Simulation summary

Formula, Symmetry, System, Theory, Remark, Result, measured
MgZn2, C2/c, "(001) surface, 9.7 Å film", r2SCAN, -, ⟨dNN⟩ 2.731 Å; slab thickness between the outermost nuclei 7.616 Å; minimum atomic pair distance r_min 2.713 Å, -
Ag5 Pd1, No. 65, "(100) surface, 4.0-Å-thick slab", r2SCAN, -, calculated band-gap energy 0.00 eV, -
Co1 Cu2 Ni3, No. 31, "(100) surface, 6.2-Å-thick slab", HSE06, doubtful: it includes the strain energy of another functional's geometry, surface energy γ 1.68 J/m², -
B12 Ho1, No. 225, "(001) surface, 3.7-Å-thick slab", r2SCAN, -, magnetization M 0.22 μ_B/atom, -
Fe3 Mn13, No. 38, "Zn-on-Fe substitution (next to 2 Fe and 10 Mn), site fraction 1/6", r²SCAN+rVV10, -, electronic density of states near the Fermi level (within about 0.4 eV) 0.672 states/eV per atom; spin polarization near the Fermi level -52.24 %; total magnetic moment per cell 111.8 Bohr magnetons; maximum atom-resolved spin moment 3.851 Bohr magnetons, -
Ba2 Ca1 Nb1 O6, No. 12, -, PBEsol, -, E_f -2.85 eV atom⁻¹, -
HfTiAl4, F-43m, "neutral Ti-on-Hf antisite, 48-atom cell", PBEsol, -, electronic density of states near the Fermi level (within about 0.4 eV) 0.450 states/eV per atom, -
low cristobalite (SiO2), -, "C-on-O substitution, 12.5% C substitution", PBEsol+D3, doubtful, calculated largest energy gap near the Fermi level 2.409 eV, "SiO2 (P3221): optical gap = 8.5 eV (the onset of absorption, not the exciton's peak, at 80 K, by optical absorption, on a single crystal)"
LaY2InO, P4/mmm, "neutral La-on-In antisite, 30-atom cell", r2SCAN, -, electronic density of states near the Fermi level (within about 0.4 eV) 0.685 states/eV per atom, -
BaGa2Ge2, I4/mmm, "(100) surface, 4.5 Å film", r²SCAN+D3(BJ)-ATM, -, E_vac − EF 3.54 eV, -
Hf3 S9 Te1 Zr2, No. 8, "sheet, 2-layer-thick film", rVV10, doubtful, valence band maximum below the vacuum level 5.39 eV, -
TiTa2Ge6, C222, "(001) surface, 6.7 Å film", PBEsol, -, electronic density of states near the Fermi level (within about 0.2 eV) 0.915 states/eV per atom, -
Ga1 Ir1 V1, -, "(10-10) film, approximately 12 Å thick, indexed in the ordered unit cell, with In on the outermost Ga sites", r2SCAN, -, electronic density of states near the Fermi level (within about 0.2 eV) 0.772 states/eV per atom, -
Co2 Mg1 Nb1, No. 225, "(110) surface, 4.2-Å-thick slab", r²SCAN+rVV10, -, surface energy γ 2.23 J/m², -
HfZrAg2, Cmm2, -, r²SCAN+SOC, -, atomic volume 19.6 A^3/atom, -
Pt4 Sc2 Zn3, No. 12, -, PBEsol, -, electronic density of states near the Fermi level (within about 0.4 eV) 0.333 states/eV per atom, -